crystal & space group & system & theory & theoretical direct band gap [eV] & measured \\
\hline
double perovskite Ba₂CdWO₆ & #225 & - & PBE0@PBE & 5.797 & - \\
Ga₂AlN₃ & #119 & (001) biaxial strain, ε = +1% & GLLB-SC & 3.917 & Ga2AlN3 (alloy, P63mc): band gap 4.09 eV (film, photoluminescence peak) \\
calcium dicarbide-I & - & +3% strain applied along the [110] axis & PBEsol+D3 & 2.041 & - \\
rock-salt CaTe & Fm-3m & at 0.5 GPa & HSE06@PBE & 3.542 & - \\